Computed values

At the PET-OMat-S (machine-learned potential) level, Hf2W [C2/m] shows an enthalpy of formation of 0.1 eV/atom.

According to rVV10, NbCr4Al3 [P4/mmm] has a C13 of 89.39 GPa, a C33 of 222.0 GPa, a C44 of 101.8 GPa, a maximum local spin moment of 2.478 μB, a MCA energy (positive for easy-axis anisotropy) of 0.032 meV/atom and a uniaxial magnetocrystalline anisotropy constant Ku (positive for easy axis) of 0.352 MJ/m³.

According to PBEsol, ReRh5Ni2 [I4/mmm] (at p = 4 GPa) has a magnetic moment per atom of 0.1 Bohr magnetons per atom.

According to MACE-MPA-0 (machine-learned potential), Cu2ZnSnS3Se [Cc] (remark: without LO-TO splitting) has a highest-frequency Γ mode without LO–TO splitting of 316 cm-1.

At the LDA level, MgAg2Zn [P4/mmm] shows an enthalpy of formation of -0.2 eV/atom.

At the HSE06 level, Ag3InSe2 [R32] (remark: doubtful: it includes the strain energy of another functional's geometry) shows an enthalpy of formation of -0.1 eV/atom.

According to HSE06, F [I4/mmm] has a calculated energy gap of 0.0 eV.

According to PBEsol+DMFT, VPt4Se10 [C2/m] has a maximum PM-phase persistent d-shell moment of 1.797 μB, a largest equal-time local magnetic moment of any d shell of 2.316 μB and a quasiparticle mass enhancement of 2.908.

According to PBEsol+DMFT, TiRh [P4/mmm] has a maximum PM-phase persistent d-shell moment of 0.199 μB, a largest equal-time local magnetic moment of any d shell of 1.589 μB and a quasiparticle mass enhancement of 1.198.

According to r²SCAN, Ag3AuCd2O8 [P-1] (biaxially strained by -2.4% in the (010) plane) has a strain energy per atom of 9.072 meV/atom and an average in-plane normal stress (+ tensile, − compressive) of -4.726 GPa.

At the AM05 level, CrSi [P213] shows a DOS within ~0.2 eV of EF of 1.034 states/eV per atom.

According to HSE06+BSE, C2H5NO2 [P1] (at p = 4 GPa) has a lowest direct exciton binding energy of 3.045 eV, a lowest bright exciton energy of 5.865 eV and an index of refraction n at a wavelength of 589 nm accounting for electron-hole attraction of 1.792.

According to PBEsol, Al2GeS [I-42d] (at p = 4 GPa) has a calculated Eg^dir of 1.371 eV.

At the rev-vdW-DF2 level, Cs2AsGeH [P21/m] shows an enthalpy of formation of -0.3 eV/atom.

At the SevenNet-l3i5 (machine-learned potential) level, AgCu2SbTe4 [I-42m] shows a C44 of 13.53 GPa, a νH of 0.383, a vL (polycrystal) of 3.124 km s⁻¹, a S-wave velocity of the polycrystalline material of 1.360 km s⁻¹ and a Debye temperature (elastic) of 146.4 K.

According to PBEsol, CoPdAu2Sn4 [C2/m] (-1.6% biaxial strain in the (100) plane) has a DOS within ~0.2 eV of EF of 0.530 states/eV per atom, a strain energy per atom of 5.915 meV/atom and an average in-plane normal stress (+ tensile, − compressive) of -2.846 GPa.

According to PET-OMAD-S (machine-learned potential), HfSiO4 [I41/amd] (-1.5% uniaxial strain along [110]) has an average volume per atom of 11 Å^3/atom. Experiment gives unstrained HfSiO4 (I41/amd) a volume of 10.73 Å³/atom (diffraction).

At the HSE12s level, CdZn5Ga4 [R-3m] shows a DOS within ~0.2 eV of EF of 0.231 states/eV per atom.

At the HSE06 level, Ti2TaSn [P42/mmc] (biaxially strained by -1% in the (001) plane) shows a calculated energy gap of 0.0 eV.

At the r²SCAN level, NiNb2O6 [Cmmm] (remark: not the ground state) shows a hole effective mass mh* harmonically averaged over directions of 2.573 m_0 and a maximum local spin moment of 1.655 μB.

According to SevenNet-0 (machine-learned potential), Fe6CN2 [P-31m] has a C44 of 84.39 GPa, a νH of 0.370, a vL (polycrystal) of 6.458 km s⁻¹, a S-wave velocity of the polycrystalline material of 2.936 km s⁻¹ and a Debye temperature (elastic) of 467.4 K.

At the LDA level, Ta5Ag3 [C2/m] (+0.8% biaxial strain in the (010) plane) shows a DOS within ~0.2 eV of EF of 0.864 states/eV per atom.

According to r²SCAN, TaCr2 [P63/mmc] has a unit-cell parameter a of 4.869 Å, a c lattice constant of 7.993 Å, a density of 11.53 g/cm^3 and a mean NN distance of 2.549 Å. Experimentally, it has a = 4.932, c = 8.082 Å (MgZn2 type (C14), quenched samples, X-ray diffraction) and a density of 11.2 g/cm³ (C14).

According to AM05, Y3PSb2 [P-3m1] (biaxially strained by +0.75% in the (0001) plane) has an average volume per atom of 27 Å^3/atom.

At the HSE06 level, Sc2InO [R-3m] shows a calculated energy gap of 0.0 eV.

At the rigid-ion Morse (force field) level, Ba3SrNi4O8 [Imm2] (uniaxially strained by +1% along [001]) (remark: doubtful: it relaxed to a cell whose proportions differ from the given one's by over 8%) shows an average volume per atom of 17 Å^3/atom.

According to HSE06, LaPd4Zn [P-6m2] has a calculated energy gap of 0.0 eV.

According to PBEsol, Fe3Ir [P4/mmm] has a C12 of 91.60 GPa, a C13 of 188.4 GPa, a C33 of 301.8 GPa, a C44 of 143.7 GPa, a maximum local spin moment of 2.671 μB and a νH of 0.304.

According to OFR2, B2Al5As4Bi3 [R3m] (remark: doubtful: it includes the strain energy of another functional's geometry) has an enthalpy of formation of 0.1 eV/atom.

At the DD-r²SCANH level, Ca2BiNbO6 [C2/m] (uniaxially strained by -3% along [010]) shows a calculated Eg^dir of 3.474 eV.

At the PBEsol level, TiFe6Ge4Si2 [P6/mmm] (+3% uniaxial strain along [1-100]) (remark: doubtful) shows a unit-cell parameter a of 4.980 Å, a c lattice constant of 7.735 Å, a density of 7.433 g/cm^3, a mean NN distance of 2.411 Å, a minimum first-shell coordination distance d_min of Si of 2.347 Å and a maximum distance from Si to its first-shell neighbors of 2.364 Å.

According to rev-vdW-DF2, Cu2VTe3 [P21/m] has a mean distance d_avg of the 10 nearest atoms from the V site of 2.815 Å.